DFT results

PBEsol run on IrRhW2 [Cmmm] finished: enthalpy of formation = -0.25 eV per atom
PBEsol run on AgBiF4 [P4/mmm] finished: minimum optical phonon frequency ω_min at the Γ point (imaginary modes negative) = 68.20 cm⁻¹, mean high-frequency relative permittivity = 3.444, direction-averaged n(0) = 1.856, birefringence Δn (ne − no) = -0.052
MACE-MPA-0 (machine-learned potential) run on Y2O [P63mc] finished: enthalpy of formation = -1.88 eV per atom
HSE06+D3(BJ) run on epsilon-InSe [P-6m2], at 4 GPa finished: computed electronic band gap = 1.31 eV [experiment: InSe (P-6m2) at ambient pressure: band gap = 1.31 eV (4 K, near-band-edge photoluminescence peak)]
PET-OMat-S (machine-learned potential) run on Cu6InSb [P-6m2] finished: incompressibility = 97 GPa
r2SCAN run on B2HfO6Sr [R-3c] finished: minimum optical phonon frequency ω_min at the Γ point (imaginary modes negative) = 48.96 cm⁻¹, mean high-frequency relative permittivity = 3.122, direction-averaged n(0) = 1.767, birefringence Δn (ne − no) = -0.127
r2SCAN run on ordered Zn0.5Cd0.5GeAs2 [I-4] (remark: without LO-TO splitting) finished: highest-frequency Γ mode without LO–TO splitting = 267 cm⁻¹
PBEsol run on AlLu2Ni2 [Immm] (remark: without LO-TO splitting) finished: highest-frequency Γ mode without LO–TO splitting = 329 cm⁻¹
PET-OMAD-S (machine-learned potential) run on AgBr4Cu2Li [I222], using the KLiCu2Br4 cell parameters (remark: without LO-TO splitting) finished: highest-frequency Γ mode without LO–TO splitting = 274 cm⁻¹
LDA run on LaNSn [P4/nmm] finished: near-Fermi-level density of states (DOS, window half-width ≈ 0.2 eV) = 0.883 states/eV per atom
r2SCAN run on GaY [Cmcm] (remark: doubtful) finished: mean Fermi velocity ⟨vF⟩ = 2.857 10⁵ m/s
B1WC run on HgIO6Y [P312], using the AcHgO6I cell parameters finished: computed direct band gap = 2.513 eV
HSE06 run on MgCd3S2Se2 [R3m], at 6 GPa finished: computed electronic band gap = 1.98 eV
r²SCANh run on ordered CrS1.5Se0.5 [P3m1], pressure: 2 GPa finished: computed electronic band gap = 0.63 eV
r2SCAN run on LiRbS2Zn [C2/c] finished: ε(0) = 8.8
B1WC run on AsNO [Cc], on the lattice of PNO finished: computed direct band gap = 4.865 eV
PBEsol run on AsKSn [P3m1] (remark: without LO-TO splitting) finished: highest-frequency Γ mode without LO–TO splitting = 212 cm⁻¹
optPBE-vdW run on Pt8NiAg [P2/m] finished: enthalpy of formation = 0.01 eV per atom
r2SCAN run on MgIr2Sn2 [P-3m1] finished: V/N = 18.8 Å3/atom
AM05 run on CaO6SiTe [P-6c2] finished: V/N = 12.0 Å3/atom
HSE06 run on Au3Ni [P63/mmc] finished: computed electronic band gap = 0.00 eV
HSE06 run on YScLu4Ta2O14 [C2/m] finished: V/N = 12.6 Å3/atom
HSE06 run on Pt3Si3Ti2Zr [P3m1] finished: enthalpy of formation = -1.14 eV per atom
optB88-vdW run on BaPt2In [R-3m] finished: V/N = 25.8 Å3/atom